First-principles data

MnCd<sub>2</sub>MgS<sub>4</sub> [Pm], +3.6% shear, axes [100] and [001]; HSE06 hybrid DFT; theoretical band gap 2.5 eV
Ga<sub>2</sub>PdLa [Cmmm], ε_[001] = -3%, uniaxial; PBE+rVV10L; density of states within about 0.2 eV of the Fermi level 0.661 states/eV per atom
wurtzite magnesium telluride [P6<sub>3</sub>mc], under biaxial strain of +1.2% in the (0001) plane; DFT (PBE); theoretical band gap 2.3 eV; vs measured: unstrained MgTe (β, wurtzite, P63mc): band gap 3.49 eV (direct)
orthorhombic lanthanum manganite, under biaxial strain of +0.8% in the (001) plane; r2SCAN meta-GGA; longest distance from La to its first shell of neighbours 2.790 Å; strain normal to the (001) plane -0.740 %
TiSn2S4Se2, sheet; WC; theoretical smallest direct gap 0.594 eV
ordered ZnSe<sub>0.5</sub>Te<sub>0.5</sub> [P3m1], under biaxial strain of -1% in the (10-10) plane; DFT-LDA (remark: doubtful: the gap is so narrow that the bands may be inverted); electron effective mass 0.06 electron masses
NbTaK<sub>2</sub>O<sub>6</sub> [R3m]; PBE0@PBE; theoretical band gap 4.8 eV; vs measured: KTa0.5Nb0.5O3 (alloy): band gap 3.6 eV
NiMn<sub>3</sub>As [P4/mmm]; DFT (PBEsol) (remark: not the ground state); density 5.909 g/cm³; mean distance to the nearest neighbour 2.355 Å; lattice constant a 4.433 Å; lattice constant c 4.267 Å; mean distance from the As site to its 6 nearest neighbours 2.189 Å
ordered NiGa<sub>0.5</sub>Al<sub>0.5</sub> [P4/mmm], under biaxial strain of +2% in the (110) plane; PET-MAD-S 1.6 (machine-learned potential); volume 12 Å³ per atom
WMoSSe3 [P3m1]; DFT-LDA; theoretical band gap 0.4 eV
B<sub>2</sub>NP [R3m], under biaxial strain of -2% in the (0001) plane; DFT-LDA; volume 8 Å³ per atom
W [Im-3m]; r2SCAN meta-GGA; volume 16 Å³ per atom; vs measured: volume 15.85 Å³/atom (diffraction)
ordered Cd<sub>0.5</sub>Hg<sub>0.5</sub>Te [P3m1], ordered P3m1 structure with 12% unlike-atom pairs; PET-MAD-S 1.6 (machine-learned potential); formation energy -0.4 eV per atom
NbTaLa<sub>2</sub>O<sub>8</sub> [P2]; DFT (PBEsol); electron effective mass 2.31 electron masses
Ru<sub>2</sub>LaKO<sub>6</sub> [Amm2], under biaxial strain of +3.6% in the (001) plane; r2SCAN meta-GGA (remark: without LO-TO splitting); highest zone-center phonon 694 cm⁻¹
AlBN<sub>2</sub> [C2/m], at a pressure of 4.5 GPa; rev-vdW-DF2; lattice constant a 12.22 Å; lattice constant b 2.726 Å; lattice constant c 5.009 Å; density 2.816 g/cm³; mean distance to the nearest neighbour 1.531 Å; shortest distance from N to its first shell of neighbours 1.411 Å
TiWS<sub>3</sub>Te [P3m1]; r2SCAN+D3(BJ); volume 20 Å³ per atom
cubic Cu<sub>5</sub>Lu, under biaxial strain of -2% in the (001) plane; PET-OMAD-S (machine-learned potential); volume 13 Å³ per atom
SnVS<sub>4</sub>, 2D slab; r2SCAN meta-GGA; magnetic moment 0.2 μB per atom
Hf2ZrTiSi4 [Pm], -0.8% biaxial strain in the (010) plane; PET-OMAD-S (machine-learned potential); volume 16 Å³ per atom
Ca3AsCl3 [Pm-3m]; r2SCAN meta-GGA; formation energy -2.3 eV per atom
NdCuO<sub>2</sub> [I4<sub>1</sub>/amd]; DFT (PBE) (remark: doubtful); density of states at the Fermi level 0.364 states/eV per atom
MoTi<sub>3</sub>CN [Imm2]; r2SCAN meta-GGA; longest distance from N to its first shell of neighbours 2.130 Å
NbNaSe<sub>2</sub> [P6<sub>3</sub>/mmc], under biaxial strain of +1.2% in the (0001) plane; DFT (PBEsol); hole mass (harmonic mean over directions) 0.744 m_e; energy relative to the unstrained cell 2.449 meV/atom; mean in-plane stress, positive in tension 1.818 GPa
ordered Zr<sub>0.5</sub>Hf<sub>0.5</sub>Si [Pmmm]; DFT (PBE); density 7.522 g/cm³; mean distance to the nearest neighbour 2.727 Å; lattice constant a 3.807 Å; lattice constant b 3.906 Å; lattice constant c 4.839 Å; mean distance from the Hf site to its 12 nearest neighbours 2.971 Å
Zn<sub>3</sub>Mn [P6<sub>3</sub>/mmc]; revTPSS; density of states within about 0.2 eV of the Fermi level 0.417 states/eV per atom; spin polarisation near the Fermi level -23.66 %; largest spin moment on one atom 3.337 μB; vs measured: Zn3Mn (α): ordered moment 2.5 μB (for Mn, neutron diffraction)
HfNb<sub>2</sub>Si<sub>6</sub> [C222]; PET-OMat-S (machine-learned potential); volume 15 Å³ per atom
Co4Ni3Cu [Pmmm], +3% uniaxial strain along [010]; DFT-LDA; magnetic moment 1.0 μB per atom
ordered Si<sub>0.5</sub>Ge<sub>0.5</sub> [Pmma]; GFN1-xTB (tight binding) (remark: without LO-TO splitting); highest zone-center phonon 434 cm⁻¹; vs measured: Si0.5Ge0.5 (diamond-type random alloy, Fd-3m): highest zone-centre phonon 490 cm⁻¹ (film, 300 K, Raman scattering)
ordered SnS<sub>0.5</sub>Se<sub>1.5</sub> [P3m1], fixed W<sub>2</sub>SSe<sub>3</sub> cell; PBE+D3(BJ); density of states within about 0.2 eV of the Fermi level 0.519 states/eV per atom
ditungsten pentoxide (W<sub>2</sub>O<sub>5</sub>) [Cmmm], under biaxial strain of +1% in the (001) plane; rev-vdW-DF2; volume 13 Å³ per atom
CsCl-type TiFe; PET-OMat-S (machine-learned potential); shear modulus (Hill average) 93.75 GPa; Young's modulus (Hill average) 240.3 GPa; elastic constant C11 347.1 GPa; elastic constant C12 101.3 GPa; elastic constant C44 78.11 GPa; Poisson's ratio (Hill average) 0.281; vs measured: C11 310 GPa (B2 (CsCl type), ultrasonic resonance and velocity), C12 86 GPa (B2 (CsCl type), ultrasonic resonance and velocity), C44 74.9 GPa (B2 (CsCl type), ultrasonic resonance and velocity)